First-principles data

* Nd2CuO4 (space group I4/mmm), -0.75% biaxial strain in the (001) plane: DFT-r2SCAN mean atomic volume 13.0 Å3/atom [measured: unstrained Nd2CuO4 (I4/mmm): volume 13.57 Å³/atom (293 K, diffraction)]
* tetragonal HfWO4 (space group P4/mmm): DFT-PBEsol mean atomic volume 10.2 Å3/atom
* monoclinic Fe2CoNi (space group P2/m): EAM (force field) mean atomic volume 11.4 Å3/atom
* cubic MgAl2 (space group Fd-3m), (001) biaxial strain, ε = +1.5%: MEAM (force field) mean atomic volume 19.2 Å3/atom